compound  space group  system  method  remark  computed Eg [eV]  experiment
Sr2ZrPbO6  Fm-3m  -  HSE06@PBE  -  4.44  -
InGaS₂  P6₃mc, No. 186  atomically thin sheet, 4L  r2SCAN+D3(BJ)  -  1.07  -
α-germanium(001) surface  -  10.0-Å-thick slab passivated with hydrogen  GGA-PBEsol  -  1.09  -
zinc-blende SiGe  F-43m  -  r²SCAN  -  0.77  Si0.5Ge0.5 (alloy, amorphous): optical gap = 1.45 eV (film, hydrogenated a-Si,Ge:H, about 50 at.% Ge, glow discharge, Tauc plot)
Sb2SeTe2  R3m  sheet, 3 layers  PBE+D3  doubtful: the gap is so narrow that the bands may be crossed or inverted  0.14  bulk Sb2SeTe2 (alloy, R-3m): band gap = 0.38 eV (4.2 K, infrared transmission)
4H-tin disulfide  -  atomically thin sheet, 2L  PBE+D3(BJ)  -  1.45  bulk SnS2 (4-layer polytype, P63mc): band gap = 2.22 eV (optical absorption)
wurtzite AlP  P63mc  (11-20) surface, 3.9 Å film  r2SCAN+D3(BJ)  -  2.55  bulk AlP (F-43m): band gap = 2.45 eV (300 K)
cristobalite-type boron arsenate  -  -  GGA-PBE  -  4.53  -
InGaScAlO6  Cm  -  mBJ  -  4.76  -
Hf₂ZrTaSe₈  C2/m, No. 12  -  rev-vdW-DF2  -  0.00  -
InSbSe₃  R3m, No. 160  -  r2SCAN+D3(BJ)  -  0.67  InSbSe3 (Pnma): band gap = 0.92 eV (optical measurement)
InGaSSe  R3m, No. 160  atomically thin sheet, 1 layer thick  HSE06@PBE  -  2.67  -
InBiGaAlSb4  I-4  (100) surface, 15.9 Å film  r²SCAN  doubtful: the gap is so narrow that the bands may be crossed or inverted  0.03  -
B20 RuGe  P2₁3, No. 198  -  LAK  -  0.28  band gap = 0.15 eV (B20 cubic, ceramic, electrical resistivity)
Sr₄Te₃S  Pm-3m, No. 221  -  r²SCAN  -  2.29  -
K₂SBr₃I₃  R3m, No. 160  -  r²SCAN  -  0.79  -
Ni₃Cd₂Sn₂(001) surface  C2/m, No. 12  9.8 Å thick  r²SCAN  -  0.00  -
β-GaSe  P63/mmc  sheet, 1 layer  r2SCAN+D3(BJ)  -  2.56  GaSe (P63/mmc): band gap = 3.0 eV (film, doped, 2 layers, 77 K, scanning tunnelling spectroscopy)
AlB₅N₆  P-62m, No. 189  -  r2SCAN+rVV10  -  4.39  -
In₄TeSeS₂  Cm, No. 8  atomically thin sheet, 2L  LDA  -  0.93  -
AuAg₂(10-11) surface  P-3m1, No. 164  12.0 Å thick  GGA-PBE  -  0.00  -
karrooite (magnesium dititanate)  Cmcm, No. 63  (001) slab, 15.0 Å thick  WC  -  2.20  bulk MgTi2O5 (pseudobrookite, Cmcm): band gap = 3.4 eV
LaPt₂GeSi  -  slab cut parallel to the (010) plane, thickness ≈ 11 Å, indexed as {100} in the underlying tetragonal cell, Lu substituted for the outermost La  r2SCAN+SOC  -  0.00  -
CrCo2Si  Fm-3m  (110) surface, 3.9 Å film  optB88-vdW  -  0.00  -
TiBr3  R-3  -  r²SCAN  -  0.38  -
MgCdZn2S4  P3m1  (11-20) surface, 3.9 Å film  GGA-PBEsol  -  2.89  -
HfZrTi₂Ge₄Si₄  C2, No. 5  -  WC  -  0.00  -
HfGeSi₄N₈  R3m, No. 160  -  r2SCAN+rVV10  -  2.04  -
α-platinum dioxide  P-3m1, No. 164  -  HSE06@PBE  -  2.82  PtO2 (P-3m1): band gap = 1.3 eV (film, optical)
TiSb₂ (titanium diantimonide)  -  slab cut parallel to the (101) plane, thickness of about 11 Å, with substitution of the outermost Sb by Al  r²SCAN  -  0.00  -
Si₆GeC₅  Pm, No. 6  -  r²SCAN  -  0.00  -
CrBr3  R-3  -  HSEsol  -  2.82  optical gap = 1.48 eV (1.6 K, photoluminescence)